Computed values

Measurements on ScAlO3 (Pnma) find a volume of 9.30 Å³/atom (283 K, diffraction). When ScAlO3 (space group R32) (R3 order with 43% unlike pairs) is calculated with SevenNet-l3i5+D3(BJ) (machine-learned potential), the volume is 10.1 Å³/atom.

Measurements on Ca (Fm-3m) find a volume of 43.93 Å³/atom (298 K, diffraction). When fcc Ca (space group Fm-3m) is calculated with DFT (LDA), the volume is 38.0 Å³/atom.

We ran DFT-PBE on ordered Ge0.2Si0.8C (space group I-4m2) and found that its volume is 10.8 Å³/atom.

We ran PET-OMAD-S+D3(BJ) (machine-learned potential) on ordered BiTe0.5Se0.5 (space group P3m1) and found that its volume is 29.4 Å³/atom.

We ran GFN1-xTB (tight binding) on ordered W0.75Mo0.25Se2 (space group Imm2) and found that its volume is 19.0 Å³/atom.

When unstrained ClOPr (P4/nmm) is measured, the volume is 18.63 Å³/atom (diffraction). When ClOPr (space group P4/nmm) (biaxial ε∥ = +1.5%, (001) plane) is calculated with DFT (LDA), the volume is 17.3 Å³/atom.

When BaS6SnTi2 (space group P4/mmm) is calculated with DFT-PBE, the volume is 22.0 Å³/atom.

Experimentally, PtSn2 (Fm-3m) has a volume of 22.19 Å³/atom (diffraction). When fluorite-type PtSn2 is calculated with DFT-PBE, the volume is 23.8 Å³/atom.

We ran PET-OMAD-S+D3(BJ) (machine-learned potential) on GeSn3O8 (space group Immm) and found that its volume is 11.3 Å³/atom.

When CdSe3Zn2 (space group P3m1) (+0.5% strain applied along the [11-20] axis) is calculated with DFT-r2SCAN, the volume is 24.7 Å³/atom.

When unstrained AsB (F-43m) is measured, the volume is 13.63 Å³/atom (diffraction). We ran WC on wurtzite AsB (space group P6_3mc) (biaxial ε∥ = +2%, (0001) plane) and found that its volume is 14.1 Å³/atom.

In experiments on GeN2Zn (Pna21), the volume is 11.40 Å³/atom (diffraction). When beta-NaFeO2-type GeN2Zn is calculated with PET-OMat-S+D3(BJ) (machine-learned potential), the volume is 11.5 Å³/atom.

We ran DFT-PBEsol on Al2MgS2Se2 (space group I4_1md) (biaxial ε∥ = +3.6%, (001) plane) and found that its volume is 20.7 Å³/atom.

We ran DFT-r2SCAN on AsB2In2Sb3 (space group Imm2) (at a pressure of 0.5 GPa) and found that its volume is 23.2 Å³/atom.

When unstrained PbHfO3 (Pbam) is measured, the volume is 14.10 Å³/atom (100 K, diffraction). We ran MACE-MPA-0 (machine-learned potential) on PbHfO3 (space group I4/m) (+1% biaxial strain in the (001) plane) and found that its volume is 17.9 Å³/atom.

When Cd2Se3Zn (space group I-4m2) is calculated with PET-OMat-S (machine-learned potential), the volume is 27.7 Å³/atom.

When ordered Ga0.5Al1.5Se3 (space group Cm) is calculated with DFT-PBEsol, the volume is 21.9 Å³/atom.

We ran Stillinger-Weber (force field) on CdZn5S3Se3 (space group Cm) (+1.5% biaxial strain in the (100) plane) and found that its volume is 22.6 Å³/atom.

In experiments on unstrained O2Sn (P42/mnm), the volume is 11.97 Å³/atom (diffraction). We ran DFT (LDA) on rutile O2Sn (biaxial ε∥ = +0.75%, (110) plane) and found that its volume is 12.3 Å³/atom.

We ran DFT-PBE on SnGe3O8 (space group Pmmm) (+1.5% biaxial strain in the (001) plane) and found that its volume is 10.8 Å³/atom.

We ran SevenNet-l3i5 (machine-learned potential) on C4Nb5Ta2Ti (space group P3m1) and found that its volume is 14.1 Å³/atom.

We ran rSCAN on ordered Ge0.125Si0.875 (space group Pmm2) (at a pressure of 1 GPa) and found that its volume is 20.2 Å³/atom.

When Fe2GeS2Se (space group Pc) (-2.4% strain applied along the [001] axis) is calculated with DFT-PBEsol, the volume is 13.9 Å³/atom.

When O5SnW (space group I4mm) (at a pressure of 10 GPa) is calculated with SevenNet-0 (machine-learned potential), the volume is 17.1 Å³/atom.